Calculated properties

* NbAu2(11-20) slab [P6/mmm], 11.6 Å film: DFT (r2SCAN) WF 5.07 eV
* beta-NaGaO2: SevenNet-0 (machine-learned potential) mean atomic volume 13.7 Å³ per atom; vs experimental value: volume = 13.12 Å³/atom (diffraction)
* La4GaSb [C2/c], neutral vacancy on the Ga sublattice (V_Ga), 24-atom cell: hybrid DFT (HSE06) mean density of states in a window of roughly ±0.4 eV centred on EF 0.898 states/eV per atom
* Rh2Zn4GeSi(11-20) slab [P-6m2], 8.1 Å film: DFT-PBEsol WF 4.75 eV
* Bi2SSeI2, Te substituting for I (site 2 of 2) in a sheet, 1 in 12: r2SCAN+D3(BJ) (remark: doubtful) electron affinity 5.99 eV
* Hf3Ta2Ga3 [P63/mcm], Si-for-Ga substitution (Si_Ga), 1 in 12: AM05 mean density of states in a window of roughly ±0.4 eV centred on EF 0.515 states/eV per atom
* SnGeSe2 [P21/m], sheet, 1 layer: TM (remark: doubtful: it includes the strain energy of another functional's geometry) formation energy -0.23 eV atom⁻¹
* VPt3S2Se6, sheet: mBEEF largest local magnetic moment (spin contribution) 1.478 μ_B
* TlHgAsS3 [Cmce], Ga-for-Hg substitution (Ga_Hg), 1 in 4: DFT-PBEsol (remark: doubtful) a 8.077 Å, ⟨d⟩ from the doped site to its 4 NNs 2.302 Å, volume change per atom -1.918 %
* La2AuZnSi2 [P-6m2], neutral Si vacancy (next to 3 Zn), 24-atom cell, from the pure elements: hybrid DFT (HSE06) (remark: doubtful: it includes the strain energy of another functional's geometry) formation enthalpy 2.50 eV
* NbSi2C3(010) slab [Imm2], 9.7 Å film: DFT (r2SCAN) average nearest-neighbour interatomic distance 1.871 Å, slab thickness between the outermost nuclei 8.277 Å, minimum distance between any two atoms 1.769 Å
* MgCuAs(11-20) slab [P3m1], 4.1 Å film: hybrid DFT (HSE06) (remark: doubtful: it includes the strain energy of another functional's geometry) specific surface energy 0.72 J/m2